{"compound": "hafnium diselenide", "space_group": "R-3m, #166", "method": "r2SCAN+D3(BJ)", "Hill shear modulus [GPa]": 18.50, "E_VRH [GPa]": 47.01, "elastic constant C11 [GPa]": 124.6, "elastic constant C12 [GPa]": 25.09, "elastic constant C13 [GPa]": 8.66}
{"compound": "Au6CdPb", "space_group": "Pmm2, #25", "method": "PBEsol+D3(BJ)", "electronic DOS in a window of about ±0.2 eV centered on the Fermi energy [states/eV per atom]": 0.353}
{"compound": "CoFe5Rh2", "space_group": "P42/mmc, #131", "method": "vdW-DF2", "remark": "doubtful: it includes the strain energy of another functional's geometry", "relative energy E_rel (reference: I4/mmm ordering) [meV atom⁻¹]": -10.77}
{"compound": "HfNiSi3", "space_group": "Cmmm", "method": "PBEsol+SOC", "electronic DOS in a window of about ±0.2 eV centered on the Fermi energy [states/eV per atom]": 0.190}
{"compound": "LiLuNiSn", "space_group": "F-43m, #216", "method": "PET-OMat-S (machine-learned potential)", "wavenumber of the lowest-lying optical phonon at the Brillouin zone centre (negative if imaginary) [1/cm]": 143.4}
{"compound": "famatinite-type AsCu3Se4", "system": "biaxially strained by +1% in the (110) plane", "method": "PBEsol", "average volume per atom [Å^3/atom]": 21.2}
{"compound": "Ag2Al2CoCuTi2", "space_group": "P-4m2, #115", "system": "keeping the Ti2Rh2CoCuAl2 lattice", "method": "PBEsol+DMFT", "maximum long-time d-shell magnetic moment in the paramagnetic phase [μ_B]": 0.361, "maximum short-time (τ = 0) d-shell moment [μ_B]": 1.648, "effective mass enhancement": 1.353}
{"compound": "La3S4", "space_group": "I-43d, #220", "method": "PBEsol", "ΔHf [eV/atom]": -2.26, "experimental value": "formation enthalpy -401 kcal/mol (298 K)"}
{"compound": "Al3SSe2", "space_group": "C2/m, #12", "system": "ordered C2/m structure", "method": "PET-MAD-S 1.6 (machine-learned potential)", "average volume per atom [Å^3/atom]": 18.7}
{"compound": "HfLaO6P", "space_group": "P312, #149", "system": "keeping the LaHfSbO6 lattice", "method": "PBEsol", "average electron effective mass [m_0]": 0.57}
{"compound": "Ag2IrMo2Pt3", "space_group": "Pmm2, #25", "system": "ε_[001] = -2%, uniaxial", "method": "r²SCAN", "average volume per atom [Å^3/atom]": 15.3}
{"compound": "Cu2GaInO4", "space_group": "P-3m1", "method": "LDA+U", "hole effective mass mh* harmonically averaged over directions [m_0]": 2.154}
{"compound": "CoMo4NiRu6", "space_group": "Cm, #8", "system": "ε_[001] = +1.5%, uniaxial", "method": "PET-OMAD-S (machine-learned potential)", "E_strain [meV atom⁻¹]": 2.247, "σ (uniaxial, tension positive) [GPa]": 3.720}
{"compound": "AgHg2GaTe4", "space_group": "I-42m", "system": "-0.75% biaxial strain in the (001) plane", "method": "PBEsol+D3(BJ)", "average volume per atom [Å^3/atom]": 31.4}
{"compound": "potassium molybdate", "space_group": "Fd-3m, #227", "system": "keeping the Ag2MoO4 lattice", "method": "LDA", "calculated band gap [eV]": 4.82}
{"compound": "CdGeK2Se4", "space_group": "I-4, #82", "method": "HSE06", "calculated band gap [eV]": 2.58}
{"compound": "AlAs3Ga4N2", "space_group": "R3m, #160", "system": "at p = 15 GPa", "method": "r²SCAN", "(V − V0)/V0 [%]": -11.42}
{"compound": "PdAu6Al", "space_group": "I4/mmm", "method": "PET-OMat-S (machine-learned potential)", "average volume per atom [Å^3/atom]": 17.2}
{"compound": "PtSnTi", "space_group": "P63/mmc, #194", "system": "keeping the TiPtAl lattice", "method": "LAK", "electronic DOS in a window of about ±0.2 eV centered on the Fermi energy [states/eV per atom]": 0.659}
{"compound": "carbon dioxide phase III", "system": "at p = 8 GPa", "method": "r2SCAN+D3(BJ)", "average volume per atom [Å^3/atom]": 10.3, "experimental value": "CO2 (Pa-3) at ambient pressure: volume 14.82 Å³/atom (150 K, diffraction)"}
{"compound": "HfS3SeSn", "space_group": "Pm, #6", "method": "r2SCAN+D3(BJ)", "bulk modulus K [GPa]": 35}
{"compound": "CuGa2Hf2Ni3", "space_group": "P3m1, #156", "method": "PET-OMat-S (machine-learned potential)", "remark": "without LO-TO splitting", "maximum zone-center phonon frequency (no LO-TO splitting) [1/cm]": 243}
{"compound": "CuPt-ordered GaP0.5As0.5", "system": "at p = 2 GPa", "method": "LDA", "calculated min. direct gap [eV]": 1.058, "experimental value": "GaP0.5As0.5 (alloy, F-43m): smallest direct gap 2.04 eV (polycrystal, 1e+17 carriers per cm³, 300 K, electroreflectance)"}
{"compound": "MoNbSe4", "space_group": "P-3m1, #164", "system": "ε_[11-20] = -3%, uniaxial", "method": "LDA", "calculated band gap [eV]": 0.00}